Simulation summary

At the GW (G₀W₀@r²SCAN) level, CO2 (No. 166) shows a theoretical smallest direct gap of 11.70 eV.
At the DFT-PBEsol level, Lu2MgGeO6 (No. 146) (+2.4% biaxial strain in the (0001) plane) shows a theoretical smallest direct gap of 3.689 eV.
At the DFT-PBEsol level, Nb3Sr2KO10 (No. 123) shows a theoretical smallest direct gap of 1.865 eV.
At the DD-RSH-CAM level, Sc2MgO4 (No. 74) shows a theoretical smallest direct gap of 8.042 eV.
According to DFT-PBEsol, La2SrS2F4 (No. 139) has a theoretical smallest direct gap of 1.668 eV.
At the HISS+SOC level, PbNa2Cl6 (No. 164) shows a theoretical smallest direct gap of 3.490 eV.
At the mBEEF level, scheelite-type VLuO4 (No. 88) (+1% biaxial strain in the (110) plane, other dimensions held) shows a theoretical smallest direct gap of 2.860 eV. Experimentally, unstrained VLuO4 (I41/amd) has a band gap of 3.79 eV (normal-incidence reflectance maximum).
At the hybrid DFT (HSE06) level, tetragonal WBaO4 (at 6 GPa) shows a theoretical smallest direct gap of 6.398 eV.
At the r²SCANh level, SiSSe (No. 65) (at 8 GPa) shows a theoretical smallest direct gap of 2.208 eV.
At the EV93 level, AgNCO (No. 63) shows a theoretical smallest direct gap of 2.543 eV.
At the hybrid DFT (HSE06) level, MgHfIrIn (F-43m) shows a theoretical smallest direct gap of 1.806 eV, a reciprocal of the direction-averaged inverse hole effective mass of 0.518 m_0, a GH of 58.75 GPa, a Hill-averaged Young's modulus of 155.7 GPa, an elastic stiffness constant C11 of 178.8 GPa and an elastic stiffness constant C12 of 132.9 GPa.
According to B3LYP, GaSc2N3 (No. 71) (+2.4% biaxial strain in the (001) plane) has a theoretical smallest direct gap of 3.355 eV.
According to DFT (r2SCAN), ZnCsAs (No. 12) has a theoretical smallest direct gap of 1.403 eV.
At the DFT (r2SCAN) level, RbKNaRhH6 (P3m1) shows a theoretical smallest direct gap of 3.324 eV.
At the r²SCANh level, ordered Cd0.75Zn0.25Se (No. 38) (+2.4% shear strain between [010] and [100]) shows a theoretical smallest direct gap of 1.641 eV, a strain-induced change in total energy of 0.514 meV atom⁻¹ and a σ_shear of 0.253 GPa.
According to DFT (r2SCAN), MgCs2SiS4 (No. 121) has a theoretical smallest direct gap of 4.006 eV.
At the TASK level, NbOClBr2 (No. 5) (-2.4% uniaxial strain along [100]) shows a theoretical smallest direct gap of 2.722 eV.
According to HSE12, ordered Sn0.75Ge0.25S0.5Se1.5 (No. 156) (-2.4% uniaxial strain along [1-100]) has a theoretical smallest direct gap of 1.231 eV.
According to HSE12, CaMg5As4 (P-3m1) has a theoretical smallest direct gap of 2.234 eV, a reciprocal of the direction-averaged inverse hole effective mass of 0.251 m_0, a GH of 31.01 GPa, a Hill-averaged Young's modulus of 78.68 GPa, an elastic stiffness constant C11 of 107.3 GPa and an elastic stiffness constant C12 of 45.65 GPa.
At the DD-RSH-CAM level, ordered In0.25Al0.75P0.75Sb0.25 (No. 25) shows a theoretical smallest direct gap of 1.597 eV.
According to hybrid DFT (HSE06), Rb3SeO4H (P-43m) has a theoretical smallest direct gap of 4.628 eV.
At the DFT-PBEsol level, Sn3SbO4F3 (No. 146) shows a theoretical smallest direct gap of 2.751 eV.
According to hybrid DFT (HSE06), Al2ScInSb4 (No. 82) (on the lattice of InGaAl2Sb4) has a theoretical smallest direct gap of 1.780 eV.
At the DD-r²SCANH+SOC level, PtSn2HfS8 (No. 12) (-1.5% biaxial strain in the (100) plane) shows a theoretical smallest direct gap of 1.851 eV.
At the DFT-PBEsol level, ZnSe shows a theoretical smallest direct gap of 1.239 eV. In experiments on it, the band gap is 2.8 eV (0 K).
According to vdW-DF3-opt1, Al3BP4 (No. 115) has a theoretical smallest direct gap of 0.945 eV.
At the hybrid DFT (HSE06) level, MoCdSr2O6 (No. 87) shows a theoretical smallest direct gap of 3.818 eV.
At the HISS level, ordered ZnSn0.5Si0.5As2 (No. 121) (at 0.5 GPa) shows a theoretical smallest direct gap of 1.189 eV.
At the r²SCAN+D3(BJ) level, BaMgBiF (P4/nmm) (+2% biaxial strain in the (001) plane, other dimensions held) shows a theoretical smallest direct gap of 1.374 eV. In experiments on unstrained BaMgBiF (LaOAgS-type (1111) tetragonal, P4/nmm), the band gap is 0.9 eV (powder, diffuse reflectance).
At the hybrid DFT (HSE06) level, α-SnS (-2.4% biaxial strain in the (010) plane) shows a theoretical smallest direct gap of 1.532 eV. As measured, unstrained SnS (orthorhombic, Pnma) has a smallest direct gap of 1.3 eV (bulk).
According to r²SCAN+D3(BJ)-ATM, GaInMg3O6 (No. 160) has a theoretical smallest direct gap of 2.955 eV.
According to HSEsol, Al3NAs2 (No. 119) (at 16 GPa) has a theoretical smallest direct gap of 1.488 eV.